DFT results

PBE0 run on Pb5SSe2Te2 (R3m), (11-20) surface, 4.4 Å film finished: calculated band gap = 2.62 eV
PW91 run on V (Im-3m) finished: calculated band gap = 0.00 eV [observed: band gap = 0 eV (a metal, no gap)]
HSE06 hybrid DFT run on Al3As2Sb (Imm2) finished: calculated band gap = 1.73 eV
WC run on AsGaInP (I212121) finished: calculated band gap = 0.18 eV
DFT (PBEsol) run on Mg3SSeTe (Imm2) finished: calculated band gap = 1.86 eV
DFT (PBE) run on ZrSn3O8 (I-42m) finished: calculated band gap = 1.71 eV
DFT (PBE) run on orthorhombic CaF2(010) slab, film thickness 3.6 Å finished: calculated band gap = 7.59 eV [observed: bulk CaF2 (Fm-3m): band gap = 11.8 eV]
DFT-LDA run on Fe2SSe (P21/m), 2D form, 3 monolayers (remark: doubtful) finished: calculated band gap = 0.00 eV
HSE06@PBE run on barium telluride BaTe, (110) slab, ≈10 Å thick, Ba → Pb substitution at the outermost Ba sites finished: calculated band gap = 1.25 eV
r2SCAN meta-GGA run on beta-NOTa(001) slab (P21/c), film thickness 7.7 Å finished: calculated band gap = 2.25 eV [observed: bulk NOTa (P21/c): band gap = 2.4 eV (powder, metal-loaded photocatalyst)]
HSE06@PBE run on Ge2Si (C2/m) finished: calculated band gap = 1.03 eV
DFT-LDA run on D022 Al3Zr(100) slab, film thickness 5.9 Å finished: calculated band gap = 0.00 eV [observed: bulk Al3Zr (tetragonal, I4/mmm): band gap = 0 eV (a metal, no gap)]
DFT (PBE) run on CrB-type BNb(001) slab, film thickness 4.8 Å finished: calculated band gap = 0.00 eV [observed: bulk BNb (Cmcm): band gap = 0 eV (a metal, no gap)]
GW (G₀W₀@PBE) run on AsO6PbSb (P312) finished: calculated band gap = 3.63 eV
HSE06@PBE run on GaInSSe (P3m1), 2D form, 2 monolayers finished: calculated band gap = 1.86 eV
vdW-DF2 run on Ni3Sb (Pmmn), (100) surface, 4.3 Å film finished: calculated band gap = 0.00 eV
DFT (PBEsol) run on barium zirconium titanium oxide Ba2ZrTiO6 (Fm-3m) finished: calculated band gap = 2.28 eV [observed: Ba2ZrTiO6 (alloy, Pm-3m): band gap = 3.3 eV (diffuse reflectance)]
HSE06@PBE run on NaZnF3 (Pnma), (001) surface, 8.1 Å film finished: calculated band gap = 6.12 eV
DFT (PBEsol) run on gallium aluminum indium nitride Ga3AlIn2N6 (P31m), (10-10) facet, film thickness 4.9 Å finished: calculated band gap = 0.74 eV
AM05 run on Cu12GeSiSn2 (Fmm2) finished: calculated band gap = 0.00 eV
PBE+D3 run on S3SeSn2 (Pmc21), 2D form, 1 ML finished: calculated band gap = 1.08 eV
PBE+D3 run on 2H beta-GaSe, 2D form, 2 monolayers finished: calculated band gap = 1.65 eV [observed: GaSe (P63/mmc): band gap = 2.3 eV (film, 3 layers, 77 K, scanning tunnelling spectroscopy)]
HSE06 hybrid DFT run on hafnium titanium oxide HfTiO4 (P21212) finished: calculated band gap = 4.32 eV [observed: HfTiO4 (orthorhombic, Pbcn): optical gap = 3.42 eV (film, annealed, indirect allowed transition, XPS Hf:Ti 0.38:0.62, optical absorption)]
PBE0 run on hafnium zirconium titanium oxide HfZr2TiO8 (I-4) finished: calculated band gap = 5.88 eV